First-principles data

1. InCu2Ca5 [Fmmm, #69], neutral In antisite on the Ca site (14-fold site), supercell of 32 atoms: HSE06 average DOS within approximately ±0.4 eV of the Fermi level 0.531 states/eV per atom
2. LaFeSn3 [I4mm], (100) surface, 9.3 Å film: r2SCAN average DOS within approximately ±0.2 eV of the Fermi level 0.527 states/eV per atom, spin polarisation near the Fermi level -47.56 %, maximum site-projected spin moment 2.575 μ_B
3. ordered InTe0.375Se0.375S0.25, two-dimensional (2D) nanosheet: PBEsol E_form -0.40 eV per atom
4. LaTeSe2O [P4/nmm, #129], (100) surface, d_slab = 4.1 Å: PBEsol average DOS within approximately ±0.2 eV of the Fermi level 0.445 states/eV per atom
5. Li2FrAs [Pmmn, #59], (010) surface, d_slab = 14.1 Å: HSE06 theoretical energy gap 1.10 eV
6. Ca2CuO3 [Immm], (100) surface, 6.5 Å film: LDA theoretical energy gap 0.00 eV [lab value: bulk Ca2CuO3 (Immm): band gap = 1.7 eV (electron spectroscopy)]
7. Al6Cu3Ir, (11-20)-cut slab, ≈8-Å-thick layer: PBEsol theoretical energy gap 0.00 eV
8. W2OsTe4 [P-1]: PBEsol (remark: doubtful: the gap is so narrow that the bands may be inverted) electron band mass 0.62 m₀
9. Fe2CoAl [F-43m]: PBEsol unit-cell edge length a 5.627 Å
10. NbWRu2Co4 [P4mm]: r2SCAN average DOS within approximately ±0.4 eV of the Fermi level 0.797 states/eV per atom
11. Ag8SeTe3 [P1]: r2SCAN unit-cell edge length a 4.667 Å, cell parameter along the b axis 7.343 Å, lattice parameter c 8.224 Å
12. CaMgGe [Pnma], (001) surface, 16.6 Å film: r²SCAN+rVV10 ionization potential (IP) 2.62 eV